## Cd6RuPtC2 [P4/mmm, No. 123]
MACE-MPA-0 (machine-learned potential) results
elastic stiffness coefficient c11: 128.3 GPa
elastic stiffness coefficient c12: 75.33 GPa
elastic stiffness coefficient c13: 59.92 GPa
elastic stiffness coefficient c33: 137.9 GPa
elastic stiffness coefficient c44: -10.42 GPa

## Al2NP [P-6m2, No. 187]
PBE+D3(BJ) results
formation energy per atom: 0.1 eV per atom

## YAl2BN4 [P3m1, No. 156]
revTPSS results
CBM effective mass: 0.34 m0

## zinc-blende ZnSe [F-43m], +3.6% biaxial strain in the (001) plane
r2SCAN meta-GGA results
volume per atom: 23 A^3/atom
expt.: unstrained ZnSe (F-43m): volume = 22.76 Å³/atom (diffraction)

## rutile-type silicon(IV) oxide
DFT (PBEsol) results
remark: doubtful: it includes the strain energy of another functional's geometry
energy per atom referenced to the P3121 structure: 62.12 meV per atom

## Ba2HfPbO6 [P4/mmm, No. 123], +2.4% [001] uniaxial strain
r2SCAN+SOC results
remark: doubtful
reciprocal of the direction-averaged inverse hole effective mass: 0.554 m0

## TiTaNbC3 [P-3m1, No. 164], P-3m1 configuration, 33% heteroatomic pairs
DFT (PBEsol) results
remark: doubtful: it includes the strain energy of another functional's geometry
formation energy per atom: -0.8 eV per atom

## HfTiNbN3 [Imm2]
DFT (PBEsol) results
formation energy per atom: -1.7 eV per atom

## WMoO6 [Pmm2, No. 25], -1.5% (001) biaxial strain
DFT (PBEsol) results
calculated electronic band gap: 0.2 eV

## TaCoAl2 [P4/mmm, No. 123]
DFT (PBEsol) results
volume per atom: 14 A^3/atom

## Li3Cu5O4 [C2, No. 5]
mBJ results
calculated electronic band gap: 1.6 eV

## B2 WMo
DFT-LDA results
volume per atom: 15 A^3/atom